{"compound": "NaPdCd2", "space_group": "Fm-3m", "method": "r²SCAN, for the best-conducting or the mean polarisation", "energy of the lowest plasmon for the best-conducting or the mean polarisation [eV]": 7.60}
{"compound": "NaAl(SO4)2", "space_group": "C2/m", "method": "HSE06 hybrid DFT", "calculated least direct gap [eV]": 8.05}
{"compound": "sodium lithium titanium oxide NaLi3TiO4", "space_group": "I4/m, tetragonal", "method": "HSE06 hybrid DFT", "calculated least direct gap [eV]": 6.19}
{"compound": "K3LuB2O6", "space_group": "P-3m1, trigonal", "method": "r2SCAN meta-GGA", "energy of formation [eV per atom]": -2.69}
{"compound": "sodium copper zinc telluride NaCuZnTe2", "space_group": "I-4m2, tetragonal", "method": "HSE06 hybrid DFT", "calculated least direct gap [eV]": 1.55}
{"compound": "ordered Sr0.5Ca0.5I0.5Br1.5", "space_group": "P21, monoclinic", "method": "HSE06 hybrid DFT", "calculated least direct gap [eV]": 5.04, "calculated band gap with spin-orbit coupling [eV]": 4.78}
{"compound": "titanium tantalum sulfide TiTaS4", "space_group": "P2/m, monoclinic", "system": "wavelength: 633, thickness: 10", "method": "r2SCAN meta-GGA", "least plasma energy over polarisations [eV]": 1.00, "reflectance at 633 nm [%]": 39, "plasmonic quality −ε1/ε2 at 633 nm": 0.00, "lightness L*": 68, "redness a*": -3, "yellowness b*": 18}
{"compound": "Ti2SiC", "space_group": "P63/mmc, hexagonal", "method": "r2SCAN meta-GGA", "resistivity at 300 K of a square wire 8 nm wide in r2SCAN [μΩ cm]": 26.8}
{"compound": "Mg2AsI", "space_group": "R-3m, rhombohedral", "method": "r²SCAN+rVV10", "net moment [μB per atom]": 0.00}
{"compound": "Ba3TiGe2O9", "space_group": "C2/c", "method": "r²SCAN+rVV10", "energy of formation [eV per atom]": -2.81}
{"compound": "ordered Hg0.25Zn0.75Se", "space_group": "I-42m, tetragonal", "method": "r2SCAN meta-GGA", "volume [Å³ per atom]": 24.2}
{"compound": "LuIr2", "space_group": "Fd-3m", "method": "r2SCAN meta-GGA", "mean ε2 of the transitions between bands from 800 to 2500 nm": 61.5, "mean absorption of a small sphere in water from 700 to 1350 nm [μm² per μm³]": 3.3, "mean absorption of a small sphere in water from 400 to 700 nm [μm² per μm³]": 11.0}
{"compound": "Lu5SbTe4", "space_group": "R-3m, rhombohedral", "method": "r2SCAN meta-GGA", "share of sunlight that a flat surface absorbs [%]": 49, "plasmonic quality −ε1/ε2 at 800 nm": 0.73, "reflectance at 800 nm [%]": 53, "transmittance of daylight through a film 10 nm thick [%]": 60, "contrast of the reflectance between polarisations at 800 nm [points]": 2, "ratio of the second-greatest to the greatest of the three principal plasma energies": 1}
{"compound": "BiGeSbSe4", "space_group": "R3m, rhombohedral", "method": "r²SCAN+rVV10", "remark": "without LO-TO splitting", "top optical phonon [cm⁻¹]": 203}
{"compound": "CsRb2I6Br", "space_group": "Cm", "method": "r²SCAN+rVV10", "volume [Å³ per atom]": 43.8}
{"compound": "In2S3", "space_group": "P-3m1", "method": "r2SCAN meta-GGA", "holes' distance to the next band at their edge [eV]": 0.64, "electrons' least distance to the next band, among the states near their edge [eV]": 0.71, "holes' least distance to the next band, among the states near their edge [eV]": 0.06, "mean hole mass within the layers in r2SCAN [mₑ]": 1.73}
{"compound": "copper gallium chloride CuGaCl4", "space_group": "P-42c, tetragonal", "method": "r²SCAN+rVV10", "lowest optical vibration at Γ [cm⁻¹]": 50, "highest vibration at Γ, with the longitudinal shift [cm⁻¹]": 387}
{"compound": "thallium manganese technetium chloride Tl2MnTcCl6", "space_group": "C2/m, monoclinic", "method": "r²SCAN+rVV10", "energy of formation [eV per atom]": -1.13}
{"compound": "rubidium terbium fluoride Rb3TbF6", "space_group": "I4/m, tetragonal", "method": "r2SCAN meta-GGA", "energy of formation [eV per atom]": -3.54}
{"compound": "AlWO4", "space_group": "C2/m", "system": "temperature: 300", "method": "PET-MAD, anharmonic (SCPH), static frequency at 300 K, on a structure that the potential relaxed and DFT didn't", "static frequency of the lowest optical mode at Γ at 300 K by SCPH in a learned potential [cm⁻¹]": 161}
{"compound": "Tc3Sb4As3", "space_group": "Im-3m, cubic", "method": "r2SCAN meta-GGA", "energy of formation [eV per atom]": -0.09}
{"compound": "strontium niobium selenide SrNb2Se4", "space_group": "Pmn21, orthorhombic", "method": "r²SCAN+rVV10", "net moment [μB per atom]": 0.00}
{"compound": "potassium copper phosphide K3Cu3P2", "space_group": "R-3m, rhombohedral", "method": "r²SCAN+rVV10", "volume [Å³ per atom]": 22.6, "experimental value": "volume = 23.53 Å³/atom (diffraction)"}
{"compound": "Pd2Pb3 intermetallic", "space_group": "P63/mmc, hexagonal", "method": "r²SCAN, for the best-conducting or the mean polarisation", "energy of the lowest plasmon for the best-conducting or the mean polarisation [eV]": 12.36}
{"compound": "In2BiSe3I", "space_group": "R3m, rhombohedral", "method": "r²SCAN with spin-orbit coupling", "share of the conduction edge's spins on one axis in r2SCAN [%]": 50, "spin splitting at the conduction edge in r2SCAN [meV]": 231, "share of the valence edge's spins on one axis in r2SCAN [%]": 50, "spin splitting at the valence edge in r2SCAN [meV]": 59, "linear coefficient of the conduction edge's spin splitting in r2SCAN [eV Å]": 2.23}
{"compound": "Na2PtI6", "space_group": "P312", "method": "r²SCAN+rVV10", "density [g/cm³]": 5.07, "energy above competing phases [meV/atom]": 88, "cohesive energy [eV/atom]": 2.56}
{"compound": "ZrNF", "space_group": "R-3m, rhombohedral", "method": "r²SCAN+rVV10", "calculated least direct gap [eV]": 2.43}
{"compound": "LaYRu4B4", "space_group": "F222", "method": "PBEsol, Reuss's bound at 300 K", "Reuss bulk modulus at 300 K by PBEsol [GPa]": 181.2}
{"compound": "lithium zinc oxide Li4Zn3O5", "space_group": "C2, monoclinic", "method": "HSE06 hybrid DFT", "energy of formation [eV per atom]": -1.69}
{"compound": "Cs2N3OH", "space_group": "Pnma, orthorhombic", "method": "r2SCAN meta-GGA", "volume [Å³ per atom]": 20.6}
{"compound": "InNbTe2", "space_group": "P-6m2", "method": "vdW-DF3-opt2", "volume [Å³ per atom]": 28.7}
{"compound": "CaGe2As2S2", "space_group": "P-3m1, trigonal", "method": "r²SCAN+rVV10", "density [g/cm³]": 3.92, "energy above competing phases [meV/atom]": 67, "cohesive energy [eV/atom]": 4.00}